ε-iron monosilicide, at 4 GPa by PET-OMAD-S (machine-learned potential) (remark: without LO-TO splitting) => highest zone-center phonon 480 cm⁻¹; vs expt.: FeSi (cubic B20, P213) at ambient pressure: highest zone-centre phonon 436 cm⁻¹ (Raman scattering)
K2GeAs2 in Ibam, no. 72 by PBE (remark: without LO-TO splitting) => highest zone-center phonon 256 cm⁻¹
KBO2 (potassium metaborate) in Fd-3m, no. 227 by PET-OMat-S (machine-learned potential) (remark: without LO-TO splitting) => highest zone-center phonon 1028 cm⁻¹
TaTiRe2 in P2/m, no. 10 by PET-MAD-S 1.6 (machine-learned potential) (remark: without LO-TO splitting) => highest zone-center phonon 285 cm⁻¹
W3MoO12 in P4mm, no. 99 by PET-OMat-S (machine-learned potential) (remark: without LO-TO splitting) => highest zone-center phonon 1013 cm⁻¹
NaBe2BO3F2 in R32, no. 155 by SevenNet-l3i5 (machine-learned potential) (remark: without LO-TO splitting) => highest zone-center phonon 1282 cm⁻¹
Sn3Si5 in C2/c, no. 15 by PET-OMAD-S (machine-learned potential) (remark: without LO-TO splitting) => highest zone-center phonon 464 cm⁻¹
WCo2Al in Fm-3m, no. 225 by MACE-MPA-0 (machine-learned potential) (remark: without LO-TO splitting) => highest zone-center phonon 317 cm⁻¹
PbSiGe2 in R3m, no. 160 by LDA (remark: without LO-TO splitting) => highest zone-center phonon 378 cm⁻¹
PtCuAl in P3m1, no. 156 by EAM (force field) (remark: doubtful: it relaxed to a cell whose proportions differ from the given one's by over 8%; without LO-TO splitting) => highest zone-center phonon 281 cm⁻¹
Rb2NiTe2 in Immm, no. 71, +3% shear strain between [100] and [010] by PET-MAD-S 1.6 (machine-learned potential) (remark: without LO-TO splitting) => highest zone-center phonon 245 cm⁻¹
CaEuTi2O6 in I-42m, no. 121 by MACE-MPA-0 (machine-learned potential) (remark: without LO-TO splitting) => highest zone-center phonon 757 cm⁻¹
Cu3AgCl4 in P-43m by LDA (remark: without LO-TO splitting) => highest zone-center phonon 264 cm⁻¹
CeRu2Si2 in I4/mmm, no. 139 by r2SCAN (remark: without LO-TO splitting) => highest zone-center phonon 393 cm⁻¹
1T-titanium disulfide in P-3m1, no. 164 by r2SCAN+rVV10 (remark: without LO-TO splitting) => highest zone-center phonon 380 cm⁻¹
TiMoGe in P-62m, no. 189 by PET-OMat-S (machine-learned potential) (remark: without LO-TO splitting) => highest zone-center phonon 301 cm⁻¹